Simulation summary

Within r2SCAN meta-GGA, BiInTe3 (bismuth indium telluride) (R3m, rhombohedral) is found to have an optical permittivity ε_opt of 12.75.
In experiments on ZrNCl (R-3m), the electronic permittivity is 5 (in the basal plane, optical reflectivity). FeOCl-type zirconium nitride chloride was studied in r2SCAN meta-GGA, where its optical permittivity ε_opt equals 4.91.
elpasolite K2NaScF6 was studied in r2SCAN meta-GGA, where its optical permittivity ε_opt equals 2.03, its minimum optical vibrational frequency equals -66 cm-1 and its maximum zone-center phonon frequency with LO-TO splitting equals 585 cm-1.
Ba2IrNbO6 (barium iridium niobium oxide) (P4/mmm, tetragonal) was studied in r2SCAN meta-GGA, where its optical permittivity ε_opt equals 7.08, its wavenumber of the lowest optical phonon at the Γ point equals -195 cm-1, its maximum zone-center phonon frequency with LO-TO splitting equals 773 cm-1, its maximum principal value of the niobium Born effective charge tensor equals 9.28 e and its greatest of the three principal refractive indices equals 2.78.
Experimentally, TeO2 (alpha, tetragonal paratellurite, P41212) has an electronic permittivity of 5.38 (single crystal, along c, 300 K, FT-IR reflectance). Within r2SCAN meta-GGA, tellurium dioxide (TeO2) (P21/c, monoclinic) is found to have an optical permittivity ε_opt of 3.70.
magnesium antimonate (MgSb2O6) (P42/mnm, tetragonal) was studied in r2SCAN meta-GGA, where its optical permittivity ε_opt equals 3.81.
CsHgScSe3 (cesium mercury scandium selenide) (P21/m, monoclinic) was studied in r2SCAN meta-GGA, where its optical permittivity ε_opt equals 6.32.
Within r2SCAN meta-GGA, Cs2NiI6 (cesium nickel iodide) (I4/mmm, tetragonal) is found to have an optical permittivity ε_opt of 9.98.
Pb2BeTeO6 (Fm-3m, cubic) was studied in r2SCAN meta-GGA, where its optical permittivity ε_opt equals 5.52, its wavenumber of the lowest optical phonon at the Γ point equals -250 cm-1 and its maximum zone-center phonon frequency with LO-TO splitting equals 714 cm-1.
K8Cr4UO18(NO3)2 (P-1, triclinic) was studied in r2SCAN meta-GGA, where its optical permittivity ε_opt equals 2.76, its minimum optical vibrational frequency equals 47 cm-1, its maximum zone-center phonon frequency with LO-TO splitting equals 1425 cm-1 and its 1/ε∞ − 1/ε_0 equals 0.220.
Li2ThP2 (P-3m1) was studied in r2SCAN meta-GGA, where its optical permittivity ε_opt equals 9.23.
Within r2SCAN meta-GGA, KUO2(BO3) (P1, triclinic) is found to have an optical permittivity ε_opt of 3.31.
Within r2SCAN meta-GGA, O3-NaScO2 is found to have an optical permittivity ε_opt of 3.56, a wavenumber of the lowest optical phonon at the Γ point of 172 cm-1, a maximum zone-center phonon frequency with LO-TO splitting of 659 cm-1 and a mean polar phonon frequency of 305 cm-1.
Rb2GaAlF6 (rubidium gallium aluminum fluoride) (Fm-3m, cubic) was studied in r2SCAN meta-GGA, where its optical permittivity ε_opt equals 2.40, its wavenumber of the lowest optical phonon at the Γ point equals 40 cm-1, its maximum zone-center phonon frequency with LO-TO splitting equals 633 cm-1 and its mean polar phonon frequency equals 94 cm-1.
Within r2SCAN meta-GGA, K2MoSe4 (P21/m) is found to have an optical permittivity ε_opt of 5.25.
Rb7NbAs4 (rubidium niobium arsenide) (Pmn21, orthorhombic) was studied in r2SCAN meta-GGA, where its optical permittivity ε_opt equals 5.41.
Within r2SCAN meta-GGA, NaAgCl2 (sodium silver chloride) (P4/mmm, tetragonal) is found to have an optical permittivity ε_opt of 3.46, a minimum optical vibrational frequency of 54 cm-1, a maximum zone-center phonon frequency with LO-TO splitting of 235 cm-1 and an in-phase vibration frequency of Ag and its periodic replicas of 66 cm-1.
Within r2SCAN meta-GGA, La3AgGeS7 (P63, hexagonal) is found to have an optical permittivity ε_opt of 6.71, a wavenumber of the lowest optical phonon at the Γ point of 35 cm-1 and a maximum zone-center phonon frequency with LO-TO splitting of 430 cm-1.
Cs2KAl3F12 (cesium potassium aluminum fluoride) (R-3m, rhombohedral) was studied in r2SCAN meta-GGA, where its optical permittivity ε_opt equals 2.04, its minimum optical vibrational frequency equals 36 cm-1, its maximum zone-center phonon frequency with LO-TO splitting equals 788 cm-1 and its 1/ε∞ − 1/ε_0 equals 0.346.
Ca2CuAlC2 (calcium copper aluminum carbide) (Ibam, orthorhombic) was studied in r2SCAN meta-GGA, where its optical permittivity ε_opt equals 12.66.
Within r2SCAN meta-GGA, cesium arsenate (Cs3AsO4) (R3m, rhombohedral) is found to have an optical permittivity ε_opt of 2.77, a wavenumber of the lowest optical phonon at the Γ point of -25 cm-1 and a maximum zone-center phonon frequency with LO-TO splitting of 829 cm-1.
WP2H (R-3m) was studied in r2SCAN meta-GGA, where its optical permittivity ε_opt equals 16.12.
YOBr (P4/nmm) was studied in r2SCAN meta-GGA, where its optical permittivity ε_opt equals 3.96.
Within r2SCAN meta-GGA, KB5C (P4mm, tetragonal) is found to have an optical permittivity ε_opt of 5.72, a wavenumber of the lowest optical phonon at the Γ point of 225 cm-1 and a maximum zone-center phonon frequency with LO-TO splitting of 1270 cm-1.
Rb2Ca2W3O12 (P212121) was studied in r2SCAN meta-GGA, where its optical permittivity ε_opt equals 2.70, its wavenumber of the lowest optical phonon at the Γ point equals 26 cm-1 and its maximum zone-center phonon frequency with LO-TO splitting equals 971 cm-1.
KY2CuS4 (potassium yttrium copper sulfide) (Cmcm, orthorhombic) was studied in r2SCAN meta-GGA, where its optical permittivity ε_opt equals 5.83.
Within r2SCAN meta-GGA, K2YScO4 (potassium yttrium scandium oxide) (P2/m, monoclinic) is found to have an optical permittivity ε_opt of 3.48, a wavenumber of the lowest optical phonon at the Γ point of 107 cm-1, a maximum zone-center phonon frequency with LO-TO splitting of 584 cm-1, a wavenumber of the lowest infrared-active vibration of 107 cm-1 and a zero-frequency birefringence of 2.10.
Within r2SCAN meta-GGA, BeCN2 (Fmm2) is found to have an optical permittivity ε_opt of 3.04, a wavenumber of the lowest optical phonon at the Γ point of 142 cm-1 and a maximum zone-center phonon frequency with LO-TO splitting of 2404 cm-1.
Mg3GaN3 (R3m) was studied in r2SCAN meta-GGA, where its optical permittivity ε_opt equals 5.14, its wavenumber of the lowest optical phonon at the Γ point equals 132 cm-1, its maximum zone-center phonon frequency with LO-TO splitting equals 763 cm-1 and its mean polar phonon frequency equals 353 cm-1.
In the lab, TiO2 (P42/mnm) shows an electronic permittivity of 6.34 (average over crystal directions). titanium dioxide-II (Pbcn, orthorhombic) was studied in r2SCAN meta-GGA, where its optical permittivity ε_opt equals 6.69.
Within HSE06 hybrid DFT, cubic lithium bismuthide is found to have an optical permittivity ε_opt of 10.92, a wavenumber of the lowest optical phonon at the Γ point of 159 cm-1 and a maximum zone-center phonon frequency with LO-TO splitting of 322 cm-1.
TlCuZrS3 (Cmcm) was studied in r2SCAN meta-GGA, where its optical permittivity ε_opt equals 9.36, its minimum optical vibrational frequency equals 30 cm-1, its maximum zone-center phonon frequency with LO-TO splitting equals 341 cm-1, its greatest of the three principal refractive indices equals 3.23 and its average Born effective charge of Tl equals 2.31 e.